Simulation summary

## C7 Si6 Sn1 in R3m, uniaxial [0001] strain of -1.5%
DFT (PBEsol) results
average strain perpendicular to the loading direction: 0.180 %

## ordered MgGe₀.₅Si₀.₅O₃ in R3
DFT (PBE) results
ΔHf: -2.3 eV/atom

## L12 ZrIr₃, biaxially strained by -0.5% in the (001) plane
PW91 results
electronic DOS in a window of about ±0.2 eV centered on the Fermi energy: 0.702 states/eV per atom
average Fermi velocity: 5.066 10⁵ m/s

## AlN in Fm-3m, at 10 GPa
PW91 results
atomic volume: 8 Å^3/atom
experiment: AlN (P63mc) at ambient pressure: volume 10.43 Å³/atom (diffraction)

## Hf2 S8 Sn1 Ti1 in Cm
PBE+D3(BJ) results
a-axis lattice constant: 13.09 Å
lattice constant b: 3.562 Å
unit-cell edge length c: 12.42 Å
ρ: 5.113 g/cc
mean nearest-neighbour (NN) spacing: 2.490 Å
angle β between the conventional lattice vectors a and c: 119.0 degrees

## MgZn2O3 in Imm2
DFT-LDA results
remark: doubtful: it includes the strain energy of another functional's geometry
ΔHf: -2.1 eV/atom

## orthorhombic Bi₂S₃, biaxially strained by +2.4% in the (001) plane
r2SCAN+D3(BJ) results
a-axis lattice constant: 11.62 Å
lattice constant b: 4.077 Å
unit-cell edge length c: 10.90 Å
ρ: 6.610 g/cc
mean nearest-neighbour (NN) spacing: 2.656 Å
shortest S–neighbor distance in the first coordination shell: 2.601 Å
experiment: Bi2S3 (Pnma): a = 11.345, b = 3.994, c = 11.193 Å (diffraction, on the paper's own axes); unstrained Bi2S3 (bismuthinite, Pnma): density 6.81 g/cm³ (mineral, from specific gravity)

## Al1 As5 Ga5 P1 in P3m1
r2SCAN meta-GGA results
remark: doubtful: it includes the strain energy of another functional's geometry
ΔHf: -0.5 eV/atom